Within TM, trilithium arsenide (Immm) is found to have a cell volume per atom of 13.8 Å3/atom. Experimentally, Li3As (P63/mmc) has a volume of 16.27 Å³/atom (diffraction). I substituting for S (IS) (site 3 of 8) in Cd5Hg3S8 (P3m1) (substitution level 1/24) was studied in PBEsol, where its substitutional energy equals 0.43 eV. Within vdW-DF2, Ga substituting for Si (GaSi) in ZrCo3Si2 (P6/mmm) (substitution level 1/12) is found to have an electronic density of states near the Fermi level (within about 0.4 eV) of 0.681 states/eV per atom. Within PBEsol+SOC, Mo substituting for Ta (MoTa) in Na2LiTaS4 (P-42m) (substitution level 1/4) is found to have a cell spin magnetic moment of 1 Bohr magnetons, a largest atomic spin magnetic moment of 0.672 Bohr magnetons and a maximum absolute m_orb over all atomic sites of 0.033 Bohr magnetons. Within HSE06+D3(BJ), a sheet of Zr3VTe8 (R-3m) (1 layer) (remark: doubtful) is found to have an electron work function of 5.48 eV. MgYNi2Ga2(11-20) (P-3m1) (film 8.3 angstroms in thickness) was studied in PBEsol, where its electron work function equals 4.20 eV. Within r2SCAN, Sr4SSe3 (P2/c) is found to have a harmonic mean of the directional hole effective masses of 0.495 m₀. Ge substituting for As (GeAs) in Li3YAs2 (C2/m) (substitution level 1/8) was studied in r²SCAN+D3(BJ), where its computed energy gap between occupied and unoccupied states equals 0.000 eV. Within r²SCAN+rVV10, Co substituting for Zn (CoZn) (site 2 of 2) in 4H-zinc monosulfide (P63mc) (substitution level 1/16) is found to have a computed widest band gap in the vicinity of the Fermi level of 1.657 eV and a computed energy gap between occupied and unoccupied states of 1.657 eV. Measurements on undoped ZnS (4H, P63mc) find a band gap of 3.85 eV. A slab model of the (10-10) surface of GdPdSb (~8 Å thick, outermost Pd replaced by Ni) was studied in HSE06, where its E_vac − E_VBM equals 4.65 eV. Li2CaAg2P2 (R-3m) was studied in SevenNet-l3i5 (machine-learned potential), where its cell volume per atom equals 17.7 Å3/atom. Within HSE06, Ba3Cr2S6 (R-3c) (remark: not the ground state) is found to have a computed widest band gap in the vicinity of the Fermi level of 1.997 eV, a computed energy gap between occupied and unoccupied states of 1.997 eV and a largest atomic spin magnetic moment of 3.073 Bohr magnetons. Within r2SCAN, Ce substituting for Sr (CeSr) (4-fold site) in strontium hafnium oxide (Cmcm) (substitution level 1/8) is found to have a substitutional energy of 1.09 eV. Within PET-MAD-S 1.6 (machine-learned potential), Pt2Pd4In (C2/m) is found to have an arithmetic mean of the Voigt and Reuss shear moduli of 48.42 GPa, a Young's modulus (Voigt–Reuss–Hill average) of 133.0 GPa, a Poisson's ratio (Voigt–Reuss–Hill average) of 0.373, a longitudinal sound velocity v_l (polycrystalline) of 4.111 km s⁻¹, a polycrystalline transverse sound velocity of 1.850 km s⁻¹ and a θ_D from elastic constants of 248.6 K. Within LDA, a neutral H interstitial (H_i) in Sr4RuFeO8 (Cmmm) (28-atom supercell) is found to have an electronic density of states near the Fermi level (within about 0.4 eV) of 0.362 states/eV per atom, a spin polarisation near the Fermi level of -25.62 %, a cell spin magnetic moment of 13.62 Bohr magnetons and a largest atomic spin magnetic moment of 3.634 Bohr magnetons. Within HLE17, CdHg2Te3(100) (I-4m2) (film 9.2 angstroms in thickness) is found to have an electron affinity of 5.18 eV. Within r2SCAN, Ru2GeSi(110) (Fm-3m) (film 6.3 angstroms in thickness) is found to have a surface energy γ of 1.51 J/m². A neutral Nb-on-Zr antisite (NbZr) in Zr2NbPt9 (P4/mmm) (24-site supercell, all Δμ = 0 relative to the elemental phases) was studied in HSE06 (remark: doubtful: it includes the strain energy of another functional's geometry), where its defect formation enthalpy ΔH_f equals 2.48 eV. PbCuTe2 (P4/nmm) was studied in MACE-MPA-0 (machine-learned potential), where its cell volume per atom equals 30.3 Å3/atom. Within HSE06, CsVSe3(110) (C2221) (film 12.9 angstroms in thickness) (remark: doubtful: it includes the strain energy of another functional's geometry) is found to have a surface energy γ of 0.10 J/m². Within PET-OMAD-S (machine-learned potential), PdAu2 (R-3m) is found to have a cell volume per atom of 16.1 Å3/atom. Within r2SCAN, Rh4Co(001) (C2/m) (film 11.2 angstroms in thickness) is found to have an electron work function of 4.85 eV. A neutral Ta vacancy (Vac_Ta) (site 1 of 5) in Ta5VC3 (P3m1) (36-site supercell, all Δμ = 0 relative to the elemental phases) was studied in r2SCAN, where its defect formation enthalpy ΔH_f equals 5.29 eV. A neutral K interstitial (K_i) in KInO2 (R-3m) (28-site supercell, all Δμ = 0 relative to the elemental phases) was studied in PBEsol, where its defect formation enthalpy ΔH_f equals 4.19 eV. Within HSE06, a neutral O interstitial (O_i) in Hf6GeAs2 (P31m) (27-atom supercell) is found to have an electronic density of states near the Fermi level (within about 0.4 eV) of 0.313 states/eV per atom. RuNiAl12 (Amm2) was studied in PBEsol, where its electronic density of states near the Fermi level (within about 0.4 eV) equals 0.400 states/eV per atom. Within EV93, a free-standing 2D crystal of In2SeS is found to have an E_vac − E_VBM of 5.84 eV. AlGaGe2S6 (P312) was studied in r²SCAN+D3(BJ), where its computed band gap E_g equals 1.56 eV. A neutral Y vacancy in Mg3Y3PtCuZn (P3) (27-atom cell, from the pure elements) was studied in OFR2 (remark: doubtful: it includes the strain energy of another functional's geometry), where its defect formation enthalpy ΔH_f equals 2.89 eV. Within TASK, a free-standing 2D crystal of ZrSSe (Pmn21) (3-layer-thick film) is found to have an electron affinity of 4.86 eV. Within LC-ωPBE, a neutral P interstitial in CaGeP2O8 (C2/c) (48-atom cell) is found to have a computed energy gap between occupied and unoccupied states of 7.466 eV, a cell spin magnetic moment of 1 Bohr magnetons and a largest atomic spin magnetic moment of 0.268 Bohr magnetons. Within r2SCAN, Ti2TaMo2(0001) (R-3m) (film 4.6 angstroms in thickness) is found to have an electronic density of states near the Fermi level (within about 0.2 eV) of 0.986 states/eV per atom.